Ge3Pb5O8 (Imm2) was studied in SevenNet-0 (machine-learned potential) (remark: doubtful: it relaxed to a cell whose proportions differ from the given one's by over 8%), where its volume per atom equals 20.8 Å^3/atom.
Within PBEsol, MnCoF₂Cl₂ (Cmmm) is found to have a volume per atom of 15.3 Å^3/atom.
Within PBE, Na₃WN₃ (Cc) is found to have a volume per atom of 15.7 Å^3/atom. In the lab, it shows a volume of 15.37 Å³/atom (293 K, diffraction).
ordered Pd₂Ge₀.₅Si₀.₅ (P-6m2) was studied in PET-OMat-S (machine-learned potential), where its volume per atom equals 14.9 Å^3/atom.
HfZrWC (P-6m2) was studied in r2SCAN, where its volume per atom equals 16.4 Å^3/atom.
Within SevenNet-0+D3(BJ) (machine-learned potential), In₄GaAl₂P₇ (R3m) (uniaxially strained by -3% along [11-20]) is found to have a volume per atom of 22.8 Å^3/atom.
TiCoGe₂ (P4/mmm) was studied in MACE-MPA-0 (machine-learned potential), where its volume per atom equals 13.9 Å^3/atom.
Within PBE, Cd₃Se₂Te (P3m1) is found to have a volume per atom of 32.0 Å^3/atom.
RhPtCu₃Al₁₀ (Pm) was studied in r2SCAN, where its volume per atom equals 16.5 Å^3/atom.
Within PBE, Ge2SSe (R-3m) is found to have a volume per atom of 21.3 Å^3/atom.
Within PBEsol, BaSrNb₂O₆ (P4/mmm) (P = 10 GPa) is found to have a volume per atom of 12.6 Å^3/atom.
Within SevenNet-l3i5 (machine-learned potential), Ag₄SrCS (P-6m2) is found to have a volume per atom of 21.1 Å^3/atom.
Within GFN1-xTB (tight binding), AlB3N4 (Imm2) (at 4 GPa) is found to have a volume per atom of 9.6 Å^3/atom.
ordered Ge₀.₂₅Si₀.₇₅O₂ (C2) was studied in SevenNet-0+D3(BJ) (machine-learned potential), where its volume per atom equals 14.0 Å^3/atom.
HfGeSi₂N₄O₂ (P1) was studied in PBE, where its volume per atom equals 13.9 Å^3/atom.
Within GFN1-xTB (tight binding), rock-salt TiC (Fm-3m) (-0.75% biaxial strain in the (001) plane) is found to have a volume per atom of 9.7 Å^3/atom. Experimentally, unstrained TiC (Fm-3m) has a volume of 10.13 Å³/atom (diffraction).